Crystal; Symmetry; System; Method; V/N [Å3/atom]; experiment
GeSi₂O₆; C2; -; LDA; 12.1; -
InGa₂As₃; Imm2; -; PBE; 25.6; -
Rb₅Hg₃; P3m1; -; RPBE; 57.8; -
low quartz (silica); -; -; non-SCC DFTB (tight binding); 12.3; volume 12.58 Å³/atom (diffraction)
Fe3Sn; Fm-3m; -; PW91; 13.6; Fe3Sn (P63/mmc): volume 13.98 Å³/atom (diffraction)
Ba₂Mn₂Sb₃Bi; I4mm; biaxially strained by +3% in the (001) plane; PET-OMat-S (machine-learned potential); 32.3; -
VMnAlC; P6̄m2; -; PBE; 11.5; -
TlGeI₃; R3m; ε_[0001] = -0.8%, uniaxial; PBEsol; 39.4; -